Computed values

According to PBEsol, HfSi3CGe3 (space group Pmm2) has a lattice parameter a of 3.868 Å, a b lattice parameter of 7.174 Å, a c of 5.561 Å, a volumetric mass density of 5.301 g/cm³, an avg. NN distance rNN of 2.176 Å and a shortest bond length from Hf to its first coordination sphere of 2.175 Å.
At the PBEsol level, PdNiGeSi (space group Pmn21) (-1% biaxial strain in the (001) plane) shows a lattice parameter a of 3.386 Å, a b lattice parameter of 5.443 Å, a c of 5.991 Å, a volumetric mass density of 7.996 g/cm³, an avg. NN distance rNN of 2.361 Å and a shortest bond length from Ni to its first coordination sphere of 2.398 Å.
At the PBE level, Hf2Zr2C3N (space group R3m) (+0.75% uniaxial strain along [0001]) shows a lattice parameter a of 3.289 Å, a c of 32.45 Å, a volumetric mass density of 9.660 g/cm³, an avg. NN distance rNN of 2.300 Å, a shortest bond length from Zr to its first coordination sphere of 2.287 Å and a largest Zr–ligand distance in the first coordination shell of 2.375 Å.
At the PBE level, H4AsF (space group P63mc) (remark: doubtful) shows a lattice parameter a of 6.099 Å.
At the PBE level, CoNiSi4 (space group I41/amd) shows a lattice parameter a of 5.388 Å, a c of 10.73 Å, a volumetric mass density of 4.905 g/cm³, an avg. NN distance rNN of 2.322 Å, a shortest bond length from Si to its first coordination sphere of 2.318 Å and a largest Si–ligand distance in the first coordination shell of 2.341 Å.
At the PBEsol level, Ga2Al4As3Sb3 (space group Cm) shows a lattice parameter a of 18.14 Å, a b lattice parameter of 4.187 Å, a c of 8.384 Å, a volumetric mass density of 4.489 g/cm³, an avg. NN distance rNN of 2.510 Å and a β (conventional cell) of 103.3 °.
At the PBE level, TiTaRuNi (space group F-43m) (at 2 GPa) shows a lattice parameter a of 6.170 Å, a volumetric mass density of 10.99 g/cm³, an avg. NN distance rNN of 2.672 Å and a mean distance d_avg of the 8 nearest atoms from the Ni site of 2.672 Å.
According to PBEsol, Ti2TaMo3 (space group Cmmm) (+2% biaxial strain in the (001) plane) has a lattice parameter a of 3.240 Å, a b lattice parameter of 4.684 Å, a c of 12.68 Å, a volumetric mass density of 9.747 g/cm³, an avg. NN distance rNN of 2.647 Å and a shortest bond length from Mo to its first coordination sphere of 2.618 Å.
According to r2SCAN, LaRh3B2 (space group P6/mmm) has a lattice parameter a of 5.490 Å, a c of 3.141 Å, a volumetric mass density of 9.505 g/cm³ and an avg. NN distance rNN of 2.383 Å. Experimentally, it has a = 5.484, c = 3.139 Å (hexagonal kagome-layered structure, powder X-ray diffraction refinement).
At the PBE level, LiPd2Tl (space group I4/mmm) shows a lattice parameter a of 4.195 Å, a c of 7.552 Å, a volumetric mass density of 10.60 g/cm³ and an avg. NN distance rNN of 2.822 Å. In experiments on it, a = 4.137, c = 7.318 Å (ternary variant of Al3Ti type).
At the PBE+D3(BJ) level, 2H-WSSe (space group P63mc) shows a lattice parameter a of 3.215 Å, a c of 12.44 Å, a volumetric mass density of 8.796 g/cm³, an avg. NN distance rNN of 2.451 Å, a shortest bond length from Se to its first coordination sphere of 2.531 Å and a largest Se–ligand distance in the first coordination shell of 2.531 Å.
At the PBEsol level, Li4PCl (space group R-3m) (+1% biaxial strain in the (0001) plane) shows a lattice parameter a of 4.248 Å, a c of 21.06 Å, a volumetric mass density of 1.425 g/cm³, an avg. NN distance rNN of 2.455 Å, a shortest bond length from P to its first coordination sphere of 2.346 Å and a largest P–ligand distance in the first coordination shell of 2.487 Å.